At the DFT (PBEsol) level, huanzalaite (magnesium tungstate) (under uniaxial strain of +0.75% in the [100] direction) shows a lowest ω_opt(Γ) (< 0 if imaginary) of 100.2 1/cm, a mean clamped-ion dielectric constant of 4.419 and an isotropically averaged refractive index n(λ → ∞) of 2.102. Experimentally, unstrained MgWO4 (P2/c) has a refractive index of 2.0478 (at 633 nm, middle principal value, prism coupler).
According to DFT (PBEsol), GaAlZn2Ag2Se6 (P1) (uniaxially strained by -4.5% along [010], zero transverse strain) has a conduction-band effective mass of 0.09 m_e.
At the MACE-MPA-0 (machine-learned potential) level, Al4Nb2Dy (I4/mmm) (remark: without LO-TO splitting) shows a highest phonon wavenumber at q = 0 (without LO–TO splitting) of 303 1/cm.
According to r2SCAN+rVV10, Mo3Se2S2Te2 (Cm) (pressurized to 3 GPa) has a longest S bond length in the first coordination shell of 2.418 Å and a relative volume change of -5.837 %.
According to DFT (PBEsol), CuFeSi (Cmcm) (pressurized to 16 GPa) has a unit-cell parameter a of 3.845 Å, a b-axis lattice constant of 6.658 Å, a length of lattice vector c of 4.850 Å, a theoretical density of 7.889 g/cm^3, a mean NN distance of 2.287 Å and a shortest Fe–X distance (X in the first shell) of 2.425 Å.
According to DFT (PBEsol), WCo7 (Fm-3m) (+1% biaxial strain in the (001) plane) has a net magnetic moment μ of 0.96 μB per atom.
According to DFT (PBEsol), GaInPSb (R3m) (remark: doubtful: it includes the strain energy of another functional's geometry) has a ΔE_f of -0.06 eV atom⁻¹.
According to PBEsol+DMFT, Pt9Co2Mn (P4/mmm) has a highest long-lived on-site d-electron moment in the paramagnetic (PM) phase of 3.967 μ_B and a highest instantaneous on-site magnetic moment of the d electrons of 4.077 μ_B.